Crystal; Space group; Method; Average volume per atom [Å³ per atom]; experiment
Cd2Al2Te5; P-3m1; r2SCAN+D4; 32.4; -
BiGaO3; R3c; PBEsol; 12.0; -
BiSb2Te3; P-3m1; r2SCAN+rVV10; 33.3; -
MgPdS2; C2/m; LDA; 17.6; -
Cd2Sn2Sb3As; C2; HSE06+D3; 31.5; -
KNa2AgAu2Se3; C2/m; r2SCANh; 28.5; -
Mg2Hg2Te3I2; P-3m1; r2SCAN+rVV10; 32.9; -
LaAl3Si3; R-3; HSEsol; 22.4; -
NaBa4Ga2B8O18Br3; P42nm; r2SCAN; 14.4; -
Ba2SrIr2O9; Cm; HSE06; 14.7; -
Tl4AgGaTe4; P-42m; r2SCAN; 34.9; -
Nb2V2C3; C2/m; r2SCAN; 11.4; -
MgBe2S3; R3m; HSE06; 16.0; -
GeMoO4; C2/m; r2SCAN; 10.2; -
ThNi2P2; I4/mmm; r2SCAN; 15.4; -
Cs2Ga2O(AsO4)2; P-1; r2SCAN; 18.1; -
CaV4O11; C2/m; r2SCAN; 12.9; -
MgAlZr6N8; P3m1; PBEsol; 11.6; -
HgIn; Pm-3m; PBEsol; 24.4; HgIn (R-3m): volume 24.25 Å³/atom (diffraction)
Rb3MgTiBr9; P63; r2SCAN; 32.6; -
InWN2; P-6m2; PBEsol; 12.9; -
Ba2ZrTe2Se2; Pbam; r2SCAN+rVV10; 34.2; -
YTaB4; P6/mmm; r2SCAN; 10.3; -
Ba6IrAu; R3; r2SCAN; 53.0; -